Calculated properties

When trigonal VRuCN (space group No. 156) is calculated with r²SCAN, the formation energy per atom is -0.30 eV per atom.

When 10H-silicon carbide (space group No. 156) (biaxially strained by +3.6% in the (0001) plane, cell otherwise fixed) is calculated with GGA-PBEsol, the lowest optical phonon frequency at Γ (imaginary shown as negative) is 89.14 cm⁻¹ and the average electronic part of the relative permittivity is 7.409. As measured, unstrained SiC (phase not stated) has an electronic permittivity of 6.7 (table mostly at 300 K).

We ran PBE+D3(BJ) on monoclinic Mo₂W₂S₇Se (space group No. 8) (biaxial ε∥ = -1.2%, (100) plane) and found that its cell length a is 25.14 Å, its lattice parameter b is 3.128 Å, its cell length c is 5.417 Å, its crystal density is 6.890 g/cm^3, its mean NN distance is 2.405 Å and its d_min(S–first shell) is 2.387 Å.

When hexagonal Al₂Ni₇Ge₂ (space group No. 187) (biaxial ε∥ = -2.25%, (0001) plane) is calculated with DFT-LDA, the N(E) within ~0.4 eV of EF is 0.478 states/eV per atom.

We ran optB86b-vdW on monoclinic SnMo₂TiTe₈ (space group No. 12) and found that its computed band-gap energy is 0.00 eV.

When orthorhombic Zr₂CaBaO₆ (space group No. 38) is calculated with HSE06@PBE, the computed band-gap energy is 5.31 eV.

When tetragonal Ta₂HfO₆ (space group No. 139) is calculated with DFT-LDA, the N(E) within ~0.2 eV of EF is 0.966 states/eV per atom.

When LiNbO3-type magnesium metasilicate (biaxial ε∥ = +2.4%, (0001) plane) is calculated with MACE-MPA-0 (machine-learned potential), the strain energy is 16.21 meV per atom and the avg. in-plane stress (+ = tension) is 12.09 GPa.

We ran mBJ on monoclinic SnGe₂SiO₈ (space group No. 5) and found that its direction-averaged hole mass mh (harmonic mean) is 4.481 m₀.

When wurtzite zinc sulfide (space group No. 186) (biaxially strained by +2% in the (0001) plane, cell otherwise fixed) is calculated with Stillinger-Weber (force field), the lowest optical phonon frequency at Γ (imaginary shown as negative) is 78.62 cm⁻¹.

When trigonal AlGa₂N₂P (space group No. 156) (biaxial ε∥ = -0.75%, (0001) plane) is calculated with r²SCAN, the N(E) within ~0.4 eV of EF is 0.053 states/eV per atom, the strain energy is 1.412 meV per atom and the avg. in-plane stress (+ = tension) is -2.272 GPa.

We ran PBE+D3(BJ) on Ta2WS6 (space group Cm) (+2% biaxial strain in the (001) plane) and found that its cell length a is 5.753 Å, its lattice parameter b is 9.965 Å, its cell length c is 6.198 Å, its crystal density is 7.256 g/cm^3, its mean NN distance is 2.440 Å and its d_min(S–first shell) is 2.430 Å.

We ran r²SCAN on InGa3Al4N8 (space group Cm) (+0.5% uniaxial strain along [001]) and found that its distance from N to its farthest first-shell neighbor is 2.130 Å and its mean transverse strain ε_trans is -0.126 %.

We ran GGA-PBEsol on tetragonal In₄Cu₃ (space group No. 139) and found that its mean atomic volume is 18.7 Å³/atom.

When wurtzite ZnTe (space group P63mc) is calculated with GW (G₀W₀@PBEsol), the computed minimum direct band gap is 2.260 eV. As measured, ZnTe (P63mc) has a band gap of 2.3 eV (nanostructure, micro-photoluminescence of single nanowires at room temperature).

When trigonal Hg₄SSeTe₂ (space group No. 156) is calculated with GGA-PBE, the formation energy per atom is -0.13 eV per atom.

When trigonal Pd₃Co₅Fe₂ (space group No. 156) is calculated with GGA-PBEsol, the N(E) within ~0.2 eV of EF is 1.180 states/eV per atom, the spin polarization around the Fermi energy is -60.23 % and the maximum site-projected spin moment is 2.484 μ_B.

We ran PBE+U on triclinic FeBa₃Ge₅O₁₄ (space group No. 1) and found that its mean atomic volume is 15.1 Å³/atom.

When trigonal MoZrCN (space group No. 156) (uniaxial [0001] strain of +1.5%) is calculated with r2SCAN+rVV10, the N(E) within ~0.2 eV of EF is 0.737 states/eV per atom and the mean Fermi speed is 3.017 10⁵ m/s.

We ran GGA-PBE on monoclinic Ga₃InP₂Sb₂ (space group No. 6) and found that its N(E) within ~0.2 eV of EF is 0.047 states/eV per atom.

We ran GGA-PBE on tetragonal BST50 (space group No. 123) (P4/mmm atomic arrangement with 67% mixed pairs) and found that its relative energy vs. Fm3̄m ordering is -2.928 meV per atom.

We ran GLLB-SC on cubic potassium bismuthide (uniaxial strain ∥ [110]: +2%, transverse dimensions constant) and found that its computed band-gap energy is 1.72 eV.

We ran GGA-PBEsol on tetragonal Li₄AsH (space group No. 88) (uniaxial [001] strain of -1.5%) and found that its lowest optical phonon frequency at Γ (imaginary shown as negative) is 78.59 cm⁻¹, its average electronic part of the relative permittivity is 7.442 and its static refractive index n(0) averaged over directions is 2.728.

We ran GGA-PBEsol on rhombohedral germanium selenide (space group No. 160) and found that its Hill shear modulus is 32.06 GPa, its aggregate Young's modulus Y (VRH) is 78.32 GPa, its stiffness matrix element C11 is 113.9 GPa, its stiffness matrix element C12 is 24.40 GPa and its stiffness matrix element C13 is 28.52 GPa.